{"formula": "CoIn2TiN4 (cobalt indium titanium nitride)", "sg": "P-6m2", "xc": "PET-OMat-S (machine-learned potential)", "lowest ω_opt(Γ) (< 0 if imaginary) [cm^-1]": 47.81}
{"formula": "intermetallic LiPb", "sg": "Fd-3m", "expt.": "LiPb (R-3m): volume 22.21 Å³/atom (diffraction)", "xc": "optB86b-vdW", "volume [Å^3/atom]": 25.3}